Ga₃SbN₄ (Amm2); GFN1-xTB (tight binding) (remark: doubtful: it relaxed to a cell whose proportions differ from the given one's by over 8%); GH 39.01 GPa; Young's modulus (Voigt–Reuss–Hill average) 102.9 GPa; Poisson's ratio from the Hill-averaged bulk and shear moduli 0.319; longitudinal sound velocity vl (polycrystalline) 4.922 km s⁻¹; S-wave velocity of the polycrystalline material 2.538 km s⁻¹; Debye characteristic temperature from elastic data 357.4 K
t-tellurium; PBE+D3(BJ) (remark: doubtful); GH 24.52 GPa; Young's modulus (Voigt–Reuss–Hill average) 60.29 GPa; single-crystal elastic constant C11 55.97 GPa; single-crystal elastic constant C12 12.21 GPa; single-crystal elastic constant C13 33.94 GPa; single-crystal elastic constant C33 89.10 GPa [experiment: shear modulus = 16 GPa (trigonal), Young's modulus = 41 GPa, C11 = 32.57 GPa (single crystal), C12 = 9 GPa (single crystal, 293 K, ultrasonic), C13 = 24.5 GPa (single crystal), C33 = 70.8 GPa (single crystal)]